First-principles data

Within DFT-PBEsol, Fe$_{6}$CoNi (No. 123) is found to have a magnetic moment per atom of 2.2 Bohr magnetons per atom. MnRhPdSn (No. 216) (under an applied pressure of 15 GPa) was studied in DFT-PBEsol, where its unit cell dimension a equals 6.122 Å, its calculated density equals 11.09 g cm⁻³ and its mean NN distance equals 2.651 Å. Experiment gives Cs (Im-3m) a volume of 110.45 Å³/atom (5 K, diffraction). Within MACE-MPA-0 (machine-learned potential), Cs (Im-3m) is found to have a cell volume per atom of 139 A^3/atom. Within SevenNet-0 (machine-learned potential), SrPbBiTaO$_{6}$ (No. 38) (0% unlike-species pairs, Amm2 ordering) is found to have a ΔE$_{f}$ of -2.1 eV per atom. RuPt$_{2}$NiSi$_{2}$ (No. 166) (under an applied pressure of 5 GPa) was studied in PET-OMat-S (machine-learned potential), where its cell volume per atom equals 15 A^3/atom. Within PET-OMat-S (machine-learned potential), CdHgC$_{2}$S$_{6}$ (No. 148) is found to have a cell volume per atom of 21 A^3/atom. FeCoPt (No. 107) was studied in DFT (LDA), where its D(E) averaged from about 0.2 eV below to about 0.2 eV above E$_{F}$ equals 1.235 states/eV per atom, its average v$_{F}$ equals 2.744 10⁵ m/s, its spin polarization near the Fermi level equals -50.97 % and its largest local spin magnetic moment μ$_{spin}$ equals 2.706 μ_B. Experiment gives SrO (Fm-3m) a volume of 14.99 Å³/atom (diffraction). zincblende strontia was studied in PBE+D3, where its cell volume per atom equals 22 A^3/atom.